Calculated properties

PBEsol predicts that the (11-20) surface of KIBr2 [R-3m] (7.9 Å film) has a theoretical band gap of 1.85 eV.

HISS predicts that Sr₂HfPbO₆ [P2₁/c] has a theoretical band gap of 4.76 eV.

PBEsol predicts that a (10-10) film of Ca2Au6Sb (about 11 Å thick (on the ordered crystal's own axes), with Pt for the outermost Au) has a theoretical band gap of 0.00 eV.

HSE06 predicts that TaMnGe(101̄0) [P6̄2m] (16.7 Å thick film) has a theoretical band gap of 0.00 eV.

PBEsol gives a (100) slab of Mg₂TaN₃ (~10 Å thick ({11-20} of the parent hexagonal lattice)) a theoretical band gap of 2.71 eV.

r²SCAN predicts that PtNi₂Si₄(112̄0) [R3̄m] (7.3 Å thick film) has a theoretical band gap of 0.00 eV.

HSE06 gives Ba₂SrV₂O₈ [R3̄m] a theoretical band gap of 5.45 eV.

HSE06 predicts that CoNiCu(110) [P4mm] (6.9 Å thick film) has a theoretical band gap of 0.00 eV.

HSEsol+SOC gives the (100) surface of CdGeO3 perovskite [Pnma] (10.6 Å film) a theoretical band gap of 2.68 eV.

HSE06 gives Ti₄MnRh₃(110) [P4/mmm] (4.2 Å thick film) a theoretical band gap of 0.00 eV.

HISS predicts that Ca₂Pd₆Si(0001) [R3̄m] (10.1 Å thick film) has a theoretical band gap of 0.00 eV.

PBEsol predicts that CuTiGe(100) [I4/mmm] (10.8 Å thick film) has a theoretical band gap of 0.00 eV.

PBEsol gives CuCd₂InSe₄(010) [Cm] (4.2 Å thick film) a theoretical band gap of 1.33 eV. Measurements on bulk CuCd2InSe4 (alloy, F-43m) find a band gap of 1.05 eV.

HISS predicts that Y₃PdCu₂(101) [P4/mmm] (9.8 Å thick film) has a theoretical band gap of 0.00 eV.

HSE06 gives Mg₂Pd(100) [I4/mcm] (12.6 Å thick film) a theoretical band gap of 0.00 eV.

PBEsol+D3(BJ) gives GaSBr [Pmn2₁] a theoretical band gap of 2.06 eV.

PBEsol+D3 gives orthorhombic BaSiO₃(001) (18.7 Å thick film) (remark: doubtful) a theoretical band gap of 4.33 eV.

HSE06 predicts that the (10-10) surface of SrThCl6 [R-3] (9.8 Å film) has a theoretical band gap of 4.27 eV.

r²SCAN gives the (010) surface of La2WMoC3 [Cm] (8.5 Å film) a theoretical band gap of 0.00 eV.

MS0 predicts that GaCl [C2/m] has a theoretical band gap of 0.94 eV.

rev-vdW-DF2 gives SnZn₃S₄ [P4̄3m] a theoretical band gap of 0.33 eV.

HSEsol gives AlB₃PSb₃ [Pm] a theoretical band gap of 0.00 eV.

HSE06 gives CrNiP [Pnma] (remark: not the ground state) a theoretical band gap of 0.00 eV.

HISS gives Ag3Hg2In3Te2Se6 [P1] a theoretical band gap of 0.95 eV.